DFT results

Q: What does r2SCAN+rVV10 give for Cs<sub>4</sub>La<sub>3</sub>S<sub>8</sub>Y [R-3m, no. 166]?
A: The energy separation ΔE to the next valence band is 0.00 eV.

Q: What does r2SCAN+rVV10 give for Li<sub>3</sub>RbTe<sub>2</sub> [C2/m, no. 12]?
A: The hole mass 5° off the c-axis is 0.45 m_e, the hole effective mass along the b axis is 3.1 m_e and the hole effective mass at 5° from the normal to the bc plane is 7.6 m_e.

Q: What does r2SCAN+rVV10 give for Ca5Sb2Te2 [Cmce]?
A: The n-type DOS effective mass is 2.1 m_e, the effective density of states at the conduction band edge at 300 K is 7.6e+19 cm⁻³, the ΔE to next CB is 0.02 eV, the valence-band hole effective mass is 0.36 m_e, the m*<sub>DOS</sub>,h is 0.44 m_e and the N<sub>V</sub> (300 K) is 7.3e+18 cm⁻³.

Task: estimate the r2SCAN+U+rVV10 result for I<sub>4</sub>MgTi [P2/m, no. 10].
Answer: hole effective mass along the b axis 1.9 m_e and m*<sub>h</sub>,a 2.3 m_e

Task: estimate the r2SCAN result for Cs3AgHg2F9 [P-3m1].
Answer: number of electrons in occupied 5p states per Cs atom 6.0, centroid of the occupied Cs 5p PDOS (E<sub>F</sub> = 0) -6.61 eV, number of electrons in occupied 4d states per Ag atom 9.4, centroid of the occupied Ag 4d PDOS (E<sub>F</sub> = 0) -2.62 eV, number of electrons in occupied 5d states per Hg atom 9.9 and centroid of the occupied Hg 5d PDOS (E<sub>F</sub> = 0) -5.14 eV

Task: estimate the r2SCAN result for Au<sub>2</sub>PdPt<sub>4</sub> [Cmmm, no. 65].
Answer: plasma energy 5.60 eV, rms band velocity at the Fermi level 4.15 ×10⁵ m/s, ρ·λ 8.06 ×10⁻¹⁶ Ω m², lowest free-carrier plasma energy 4.24 eV, max. plasma freq. 6.19 eV and figure of merit ρλ along the optimal transport axis 6.41 ×10⁻¹⁶ Ω m²

Q: What does r2SCAN+rVV10 give for C<sub>8</sub>H<sub>8</sub>Cl<sub>2</sub>CuNO<sub>2</sub> [P-1, no. 2]?
A: The atomic volume is 10.8 A^3/atom.
Experimentally, it has a volume of 11.24 Å³/atom (296 K, diffraction).

Task: estimate the r2SCAN+SOC result for Ge<sub>3</sub>S<sub>4</sub>Sn [Pm, no. 6].
Answer: magnitude of the valence-band spin splitting 2 meV and conduction-band spin splitting 61 meV

Task: estimate the r2SCAN result for Mg7Ni2In2 [Immm].
Answer: ε′(633 nm) -6.5 and dielectric loss factor ε″ at 633 nm wavelength 31

Q: What does r2SCAN give for Pt<sub>8</sub>SrY<sub>3</sub> [P3m1, no. 156]?
A: The R(450 nm) is 53 %, the R(550 nm) is 52 %, the R(633 nm) is 54 % and the R(650 nm) is 55 %.

Task: estimate the r2SCAN result for tetragonal K$_2$SrCeF$_8$ [I-4m2, No. 119].
Answer: Bader partial charge averaged over K sites 0.90 e, Bader partial charge averaged over Sr sites 1.74 e, Bader partial charge averaged over Ce sites 2.66 e and Bader partial charge averaged over F sites -0.77 e

Q: What does r2SCAN give for Na2Nb2Se3S [P3m1]?
A: The n-type DOS effective mass is 2.1 m_e, the effective density of states at the conduction band edge at 300 K is 7.8e+19 cm⁻³, the ΔE to next CB is 0.50 eV, the valence-band hole effective mass is 0.72 m_e, the m*<sub>DOS</sub>,h is 0.72 m_e and the N<sub>V</sub> (300 K) is 1.5e+19 cm⁻³.